Simulation summary

We ran HSE12 on CdMg3S4 (space group R3m) (at 0.5 GPa) and found that its calculated bandgap is 3.66 eV.
When Ba2O6TaTl (space group Fm-3m, No. 225) is calculated with MACE-MPA-0+D3(BJ) (machine-learned potential), the V/N is 15.3 Å³/atom.
We ran r2SCAN meta-GGA on CaO3Sn (space group Imma, No. 74) and found that its calculated minimum vertical band gap is 3.141 eV.
When AgBiGa2Se2 (space group I-4m2, No. 119) is calculated with PET-MAD-S 1.6 (machine-learned potential), the shear modulus (VRH average) is 18.22 GPa, the Young's modulus (Voigt–Reuss–Hill average) is 48.53 GPa, the elastic stiffness coefficient c11 is 76.34 GPa, the elastic stiffness coefficient c12 is 28.22 GPa, the elastic stiffness coefficient c13 is 39.99 GPa and the elastic stiffness coefficient c33 is 64.08 GPa.
When TiO2 (space group Pmmn) is calculated with MACE-MPA-0+D3(BJ) (machine-learned potential), the enthalpy of formation is -3.16 eV per atom. Experiment gives TiO2 (P42/mnm) a formation enthalpy of -943.9 kJ/mol (298 K, CODATA review of thermochemical data).
We ran rVV10 on Sn3Te8Ti (space group P2/m, No. 10) and found that its average DOS within approximately ±0.4 eV of the Fermi level is 0.636 states/eV per atom, its shear modulus (VRH average) is 12.58 GPa, its Young's modulus (Voigt–Reuss–Hill average) is 33.88 GPa, its highest phonon frequency at q = 0 for the cell used in the calculation is 207.9 1/cm and its Poisson's ratio (Hill) is 0.346.
We ran GAM on As2GaIn5P4 (space group C2, No. 5) and found that its calculated bandgap is 0.47 eV.
We ran DFT (PBEsol) on Ag3Al2GaS6 (space group P31m, No. 157) and found that its V/N is 18.0 Å³/atom.
When AuIn2Ni2 (space group P3m1, No. 156) is calculated with SG4, the V/N is 16.6 Å³/atom.
We ran DFT (PBEsol) on Ta2VW3 (space group P4/mmm, No. 123) and found that its average DOS within approximately ±0.2 eV of the Fermi level is 0.778 states/eV per atom, its shear modulus (VRH average) is 73.08 GPa, its Young's modulus (Voigt–Reuss–Hill average) is 200.6 GPa, its elastic stiffness coefficient c11 is 387.3 GPa, its elastic stiffness coefficient c12 is 196.8 GPa and its elastic stiffness coefficient c13 is 199.6 GPa.
When Ag2Br6GeSn (space group R3, No. 146) is calculated with MACE-MPA-0+D3(BJ) (machine-learned potential), the V/N is 29.3 Å³/atom.
We ran DFT (PBEsol) on Mg2PtAg (space group Pmmm) and found that its bulk modulus K is 94 GPa.